ordered Nb0.5Ta0.5C (space group P4/mmm) by rSCAN => V/N 11 Å³ per atom
InAlPSb (space group P3m1), biaxial ε_∥ = -1%, (11-20) plane by DFT (PBE) => V/N 28 Å³ per atom
RuCoSi4 (space group P4/mmm) by AM05 => V/N 13 Å³ per atom
Ni3Pd (space group Fm-3m), under 4 GPa by MEAM (force field) => V/N 12 Å³ per atom
TiTaO4 (space group P-4m2) by MACE-MPA-0 (machine-learned potential) => V/N 11 Å³ per atom
Pb3Ti2ZrO9 (space group P4/mmm) by revPBE => V/N 13 Å³ per atom
1T-SnSe2 (space group P-3m1) by r2SCAN+D3(BJ) => V/N 26 Å³ per atom [experimental value: volume 25.74 Å³/atom (diffraction)]
CuAu-ordered Ga2SbAs (space group P-4m2) by DFT (PBEsol) => V/N 26 Å³ per atom
HfGe2TiO8 (space group C222) by DFT (PBE) => V/N 12 Å³ per atom
YNdO3 (space group P3m1) by DFT (PBE) => V/N 15 Å³ per atom
WN (space group P63mc) by DFT (PBEsol) => V/N 12 Å³ per atom [experimental value: WN (P-6m2): volume 10.23 Å³/atom (diffraction)]
Cu3NiO3 (space group R-3c) by PBE+U => V/N 13 Å³ per atom
CrCoHgZn (space group P4mm), at 8 GPa by SevenNet-l3i5 (machine-learned potential) => V/N 14 Å³ per atom
ScY2InO6 (space group R3) by DFT-LDA => V/N 13 Å³ per atom
EuGa4 (space group I4/mmm) by PET-OMat-S (machine-learned potential) => V/N 21 Å³ per atom [experimental value: volume 20.94 Å³/atom (diffraction)]
Ta2V3CN4 (space group P3m1), +2.4% biaxial strain in the (10-10) plane by r2SCAN meta-GGA => V/N 10 Å³ per atom
ScAlGaN3 (space group P3m1) by DFT (PBEsol) => V/N 10 Å³ per atom
KMgYN2 (space group P-4m2), at 1 GPa by DFT-LDA => V/N 20 Å³ per atom
2H-SnS2 (space group P-3m1), -1% biaxial strain in the (0001) plane by MACE-MPA-0+D3(BJ) (machine-learned potential) => V/N 22 Å³ per atom
LiLa4AgO8 (space group Cmmm) by SevenNet-0+D3(BJ) (machine-learned potential) => V/N 14 Å³ per atom
ZrNiSi2 (space group Pmn21), -3% uniaxial deformation along [001] by DFT (PBE) => V/N 14 Å³ per atom
Sn2ZnO3 (space group Cmm2), under 3 GPa by PBE+D3(BJ) => V/N 16 Å³ per atom
Fe5Co6Pt2Ni (space group P4mm), +3% uniaxial deformation along [110] by DFT (PBEsol) => V/N 12 Å³ per atom
TaNbTe5 (space group Pm), under 8 GPa by DFT (PBE) => V/N 30 Å³ per atom
HfSnSi2O8 (space group I-4m2) by DFT-LDA => V/N 11 Å³ per atom
alpha-Li3N, biaxial ε_∥ = +1%, (0001) plane by DFT (PBEsol) => V/N 11 Å³ per atom [experimental value: unstrained Li3N (P6/mmm): volume 11.36 Å³/atom (diffraction)]
MnFePd3Ni3 (space group Amm2) by DFT (PBEsol) => V/N 13 Å³ per atom
CO2 (space group Fd-3m) by SevenNet-l3i5 (machine-learned potential) => V/N 11 Å³ per atom [experimental value: CO2 (Pa-3): volume 14.82 Å³/atom (150 K, diffraction)]
V2O3 (space group R-3m) by DFT-LDA => V/N 17 Å³ per atom [experimental value: V2O3 (R-3c): volume 9.88 Å³/atom (diffraction)]
TaCu (space group Pm-3m), P4/mmm starting geometry by PET-OMat-S (machine-learned potential) => V/N 15 Å³ per atom
CaSiO3 (space group R-3c) by rSCAN => V/N 9 Å³ per atom [experimental value: CaSiO3 (P-1): volume 13.23 Å³/atom (diffraction)]
HfSi4C5 (space group I-4m2) by PET-MAD-S 1.6+D3(BJ) (machine-learned potential) => V/N 11 Å³ per atom